PET-OMat-S (machine-learned potential) run on HfWGa4 [F-43m] finished: formation energy = 0.09 eV per atom
r2SCAN meta-GGA run on NbO6ScSr2 [Fm-3m] finished: formation energy = -3.41 eV per atom
AM05 run on Al3Fe2Ru [P4/mmm] (remark: doubtful: it includes the strain energy of another functional's geometry) finished: formation energy = -0.42 eV per atom
vdW-DF2 run on calcium metavanadate (CaV2O6) [C2/m] finished: formation energy = -2.98 eV per atom [measured: formation enthalpy = -2329.3 kJ/mol (single crystal, 298 K)]
rVV10 run on ordered Zn0.25Cd0.75At2 [P-3m1] finished: formation energy = -0.57 eV per atom
DFT-LDA run on AsInNi [P4/nmm] (remark: doubtful: it includes the strain energy of another functional's geometry) finished: formation energy = -0.13 eV per atom
DFT (PBEsol) run on AgC2K [P4/mmm] finished: formation energy = 0.43 eV per atom
MACE-MPA-0 (machine-learned potential) run on PbGeSi6 [Cm] finished: formation energy = 0.16 eV per atom
DFT (PBEsol) run on GaMgNi2 [P4/mmm] finished: formation energy = -0.31 eV per atom
r²SCAN+D3(BJ)-ATM run on Ag3CuNb6 [Amm2] finished: formation energy = 0.11 eV per atom
rSCAN run on GaGeNa [P63/mmc] finished: formation energy = -0.20 eV per atom
r2SCAN meta-GGA run on BaSrF4 [P4/mmm], 1 + 1 superlattice finished: formation energy = -4.22 eV per atom
rSCAN run on Si2TiW [Pmn21] finished: formation energy = -0.38 eV per atom
PBEsol+D3 run on AlB4Mg [Immm] finished: formation energy = -0.18 eV per atom
HSE06+D3(BJ) run on Hf3S4Te2 [P3m1] finished: formation energy = -1.56 eV per atom
r2SCAN meta-GGA run on K2PbBi2 [Ibam] finished: formation energy = -0.31 eV per atom
r2SCAN meta-GGA run on TiNiGe [Pnma] finished: formation energy = -0.71 eV per atom
vdW-DF3-opt1 run on Ta2ZrMoP4 [P3m1] finished: formation energy = -0.96 eV per atom
SCAN run on Al2Li2Se3Te [C2] (remark: doubtful: it includes the strain energy of another functional's geometry) finished: formation energy = -1.14 eV per atom
optB86b-vdW run on Au2InMg4 [R-3m] (remark: doubtful: it includes the strain energy of another functional's geometry) finished: formation energy = -0.40 eV per atom
DFT-LDA run on CdPb5Se3Te3 [P3m1] finished: formation energy = -0.41 eV per atom
r2SCAN meta-GGA run on Mg3CdO4 [Pmmm] finished: formation energy = -2.46 eV per atom
PET-OMat-S (machine-learned potential) run on Ni3Ti5 [P4/mmm] finished: formation energy = -0.32 eV per atom
N12 run on Nb2Ta4W3 [P-3m1] finished: formation energy = -0.06 eV per atom
DFT (PBEsol) run on LaPt2Y [Amm2] finished: formation energy = -1.15 eV per atom
DFT-LDA run on CaIn3 [Fm-3m] finished: formation energy = -0.29 eV per atom
rVV10 run on Be2SeS [Imma] finished: formation energy = -0.81 eV per atom
DFT-LDA run on As2S3Sb2Se3 [R3m] (remark: doubtful: it includes the strain energy of another functional's geometry) finished: formation energy = -0.20 eV per atom
DFT-LDA run on N6NbTa4V [P-6] finished: formation energy = -1.52 eV per atom
PET-MAD-S 1.6 (machine-learned potential) run on L12 AlPt3 finished: formation energy = -0.73 eV per atom [measured: AlPt3 (P4/mbm): formation enthalpy = -280 kJ/mol, or -0.7255 eV/atom (quoted from the de Boer 1988 and Pretorius 1991 compilations)]
MS0 run on Cs3F6Ga [P-1] (remark: doubtful: it includes the strain energy of another functional's geometry) finished: formation energy = -2.83 eV per atom
vdW-DF-cx run on InGaAlAs3 [Cm] (remark: doubtful: it includes the strain energy of another functional's geometry) finished: formation energy = -0.32 eV per atom